Simulation summary

formula  space group  case  functional  remark  result  experiment
L21 Ni$_2$MnSn(110) slab  -  8.4 Å thick film  RPBE  -  electron work function 4.02 eV  -
ordered PbSe$_{0.6}$Te$_{0.4}$(100) slab  C2/m  6.4 Å thick film  PBE0@PBE  -  conduction band minimum below the vacuum level 3.40 eV  -
thallium antimony telluride  R$\bar{3}$m  -  PBE  -  calculated energy band gap 0.17 eV  -
TaWMoP$_3$  P3m1  -  PBEsol  without LO-TO splitting  top zone-centre optical mode 439 cm-1  -
Ta3NbS7Se  P3m1  neutral S vacancy (site 6 of 7), 36-atom cell  LDA  -  average DOS within approximately ±0.4 eV of the Fermi level 0.600 states/eV per atom  -
TiPtSTe3  Pm  Sb substituting for Te (site 2 of 3), 1 in 12  PBE+D3(BJ)  -  average DOS within approximately ±0.4 eV of the Fermi level 0.287 states/eV per atom  -
copper indium diselenide(100) slab  Pmn2$_1$  8.3 Å thick film  HSE06  -  calculated lowest direct band-gap energy E$_{dir}$ 1.227 eV  bulk CuInSe2 (chalcopyrite, I-42d): band gap = 1.04 eV (300 K)
rhombohedral Sb2Se3  R-3m  sheet, 1 layer  PBE+D4  -  conduction band minimum below the vacuum level 4.80 eV  Sb2Se3 (Pnma): electron affinity = 4.15 eV
FePt$_2$Ni  Pmmm  -  PBEsol  -  average volume per atom 13.1 Å3/atom  -
ordered AlP$_{0.5}$As$_{0.5}$  P$\bar{4}$m2  neutral antisite Al on the As sublattice, 32-site supercell  PBE  -  calculated highest occupied to lowest unoccupied eigenvalue gap 0.000 eV  -
TiNbMo2  Imm2  -  LDA  -  average DOS within approximately ±0.2 eV of the Fermi level 0.812 states/eV per atom; mean magnitude of the group velocity on the Fermi surface 4.559 10⁵ m/s  -
WMoSe4  C2/m  sheet, 1 layer  HSE06@PBE  -  calculated lowest direct band-gap energy E$_{dir}$ 2.081 eV  bulk WMoSe4 (alloy, P63/mmc): smallest direct gap = 1.56 eV (optical absorption at room temperature)